DFT results

DFT (LDA) run on Ti2S3Se, sheet, -1% uniaxial strain along the shortest lattice vector finished: lattice constant a = 3.257 Å, lattice constant b = 5.718 Å, mean distance to the nearest neighbour = 2.383 Å, height between the outermost atoms = 3.132 Å, shortest distance from Ti to its first shell of neighbours = 2.341 Å, longest distance from Ti to its first shell of neighbours = 2.575 Å
AM05 run on ScCd4 intermetallic (space group I4/m) (remark: doubtful: it includes the strain energy of another functional's geometry) finished: formation energy = -0.12 eV per atom
WC run on YAlO3 (yttrium aluminum oxide) (space group R32) (remark: doubtful: it includes the strain energy of another functional's geometry) finished: formation energy = -3.19 eV per atom; vs measured: YAlO3 (perovskite, Pnma): formation enthalpy = -1813.4 kJ/mol, or -3.7589 eV/atom (298 K)
DFT-PBEsol run on monoclinic ZrO2 finished: volume = 11.6 Å³ per atom; vs measured: volume = 11.70 Å³/atom (diffraction)
HSE03 run on SnBiInSe4 (tin bismuth indium selenide), sheet (remark: doubtful) finished: ionization energy = 5.97 eV
HSE06@PBE run on Ag2ClBr (space group P4/nmm) finished: calculated smallest direct gap = 3.647 eV
DFT-PBE run on AgSb2Au (space group Cmmm) finished: density of states within about 0.2 eV of the Fermi level = 0.399 states/eV per atom, mean Fermi velocity = 11.62 10⁵ m/s
DFT (LDA) run on Sr3MgFe2O6 (strontium magnesium iron oxide) (space group P4/mmm) finished: calculated band gap = 0.00 eV